Computed values

[DFT-r2SCAN] TiTa2AlB4 (P63/mmc, hexagonal): mean atomic volume = 10.9 Å3/atom
[DFT-r2SCAN] Ti2BC (P-3m1, trigonal), spin-paired calculation: theoretical density = 4.60 g/cc, crystal binding energy relative to isolated atoms = 6.72 eV per atom, density of states at the Fermi level = 0.46 per eV per atom
[r²SCAN+rVV10] Rb2MgBr4 (I4/mmm, tetragonal): bulk elastic modulus = 21 GPa
[DFT-r2SCAN] LiMoN2 (R3m, rhombohedral): theoretical density = 5.65 g/cc, crystal binding energy relative to isolated atoms = 4.82 eV per atom, density of states at the Fermi level = 0.59 per eV per atom
[DFT-r2SCAN] W2Mn4Si5 (Ibam), (100) surface (remark: on (100), N next to Mn, H to W): E_ads(dissociated NH3, adjacent fragments, r2SCAN) = -0.11 eV
[DFT-r2SCAN] CrW2O6 (P42/mnm): mean atomic volume = 10.6 Å3/atom
[BEEF-vdW, on RPBE's structures] Rh5IrAs3 (Imm2), (031) surface: ΔE_ads of H* (DFT, BEEF-vdW) = -0.33 eV, ΔE_ads of S* (DFT, BEEF-vdW) = -1.00 eV, E_ads(H) − E_ads(S) (BEEF-vdW) = 0.67 eV
[DFT-r2SCAN] ZnV2O6 (P-1, triclinic): bulk elastic modulus = 97 GPa; vs observed: ZnV2O6 (monoclinic ambient phase, C2/m): bulk modulus = 129 GPa (300 K, high-pressure synchrotron powder XRD)
[r²SCAN+rVV10] RbZr6Cl7 (P3): mean atomic volume = 25.9 Å3/atom
[DFT-r2SCAN] Pt17Ge9 (Amm2): magnetic moment per atom = 0.00 μ_B/atom
[DFT-r2SCAN] (001)-oriented KAlSb4 surface (Pnma, orthorhombic) (remark: may be polar): E_surf = 0.46 J m⁻²
[HSEsol] Zn2Al2Se5 (Cc, monoclinic): mean atomic volume = 23.3 Å3/atom